DFT results

When NaAgTiSe$_3$ [P$\bar{3}$1m] is calculated with r2SCAN+rVV10, the cell volume per atom is 23 Å³/atom.

When Cd$_2$In$_4$Bi [P$\bar{1}$] is calculated with DFT-r2SCAN, the cell volume per atom is 27 Å³/atom.

We ran HSE06+D3 on In2GaSiS3 [P-3m1] and found that its cell volume per atom is 23 Å³/atom.

When HBr [Pnma] is calculated with r2SCAN+D4, the cell volume per atom is 23 Å³/atom. Measurements on HBr (Cmc21) find a volume of 23.36 Å³/atom (diffraction).

When RaTe [Fm$\bar{3}$m] is calculated with r2SCAN+rVV10, the cell volume per atom is 47 Å³/atom.

When CoNiSi$_4$ [P4/mmm] is calculated with DFT-r2SCAN, the cell volume per atom is 13 Å³/atom.

We ran r2SCAN+rVV10 on BaPtF$_4$ [I4/mcm] and found that its cell volume per atom is 17 Å³/atom.

When CaAlO(BO$_3$) [P6$_3$] is calculated with DFT-r2SCAN, the cell volume per atom is 16 Å³/atom. Experiment gives CaAlO(BO3) (Ccc2) a volume of 12.89 Å³/atom (diffraction).

When wurtzite ZnSe [P63mc] is calculated with DFT-HSE06, the cell volume per atom is 23 Å³/atom. Experimentally, it has a volume of 22.39 Å³/atom (diffraction).

When BiAlS$_3$ [Pnma] is calculated with DFT-r2SCAN, the cell volume per atom is 21 Å³/atom.

We ran r2SCAN+U on Li15Cu9Ti8Ge4O36 [P-1] and found that its cell volume per atom is 10 Å³/atom.

We ran DFT-r2SCAN on Cs$_3$Ag [Cmcm] (spin-unpolarized) and found that its cell volume per atom is 80 Å³/atom.

When ScCu$_2$Si$_2$ [I4/mmm] is calculated with DFT-r2SCAN, the cell volume per atom is 14 Å³/atom.

When Ac$_2$PdHg [Fm$\bar{3}$m] is calculated with DFT-r2SCAN, the cell volume per atom is 30 Å³/atom.

When BaLa$_2$In$_2$O$_7$ [P4$_2$/mnm] is calculated with DFT-r2SCAN, the cell volume per atom is 15 Å³/atom. In experiments on it, the volume is 15.18 Å³/atom (diffraction).

We ran r2SCAN+rVV10 on MgAl2SiP4 [I-42m] and found that its cell volume per atom is 21 Å³/atom.

When CaFe$_2$Co$_2$ [I4/mmm] is calculated with DFT-r2SCAN, the cell volume per atom is 16 Å³/atom.

We ran DFT-r2SCAN on Ta$_2$Nb$_6$O [I4/mmm] and found that its cell volume per atom is 17 Å³/atom.

When Sc2BiTe [Pbcm] is calculated with r2SCAN+rVV10, the cell volume per atom is 26 Å³/atom.

When ZnAl$_2$SiAs$_4$ [I$\bar{4}$2m] is calculated with DFT-r2SCAN, the cell volume per atom is 22 Å³/atom.

When Bi2Ta8O7 [I4/mmm] is calculated with DFT-r2SCAN, the cell volume per atom is 16 Å³/atom.

When Cs5GeAs3 [Pnma] is calculated with DFT-HSE06, the cell volume per atom is 41 Å³/atom. As measured, Cs5GeAs3 (Pnma) has a volume of 39.18 Å³/atom (diffraction).

When BiWSbO$_6$ [Pca2$_1$] is calculated with r2SCAN+rVV10, the cell volume per atom is 13 Å³/atom.

When Fe$_2$Co$_7$Al$_2$B$_8$ [I$\bar{4}$m2] is calculated with DFT-r2SCAN, the cell volume per atom is 8 Å³/atom.

We ran DFT-r2SCAN on Nb2N [P4/mmm] and found that its cell volume per atom is 14 Å³/atom.

When La3AuIn2 [P-3m1] is calculated with DFT-r2SCAN, the cell volume per atom is 30 Å³/atom.

When LiMgPtAuSb$_2$ [Pmm2] is calculated with r2SCAN+rVV10, the cell volume per atom is 21 Å³/atom.

When LiBe$_4$V$_3$N$_8$ [P$\bar{4}$] is calculated with DFT-r2SCAN, the cell volume per atom is 9 Å³/atom.

We ran r2SCAN+rVV10 on Rb$_2$Hg$_6$S$_7$ [P4$_2$nm] and found that its cell volume per atom is 27 Å³/atom.

We ran DFT-r2SCAN on Ni4Be4P [R3m] and found that its cell volume per atom is 10 Å³/atom.

We ran DFT-r2SCAN on LiY2S3 [C2/m] and found that its cell volume per atom is 21 Å³/atom.

When BiNbO$_4$ [P2/c] is calculated with DFT-r2SCAN, the cell volume per atom is 13 Å³/atom. As measured, BiNbO4 (P-1) has a volume of 13.55 Å³/atom (diffraction).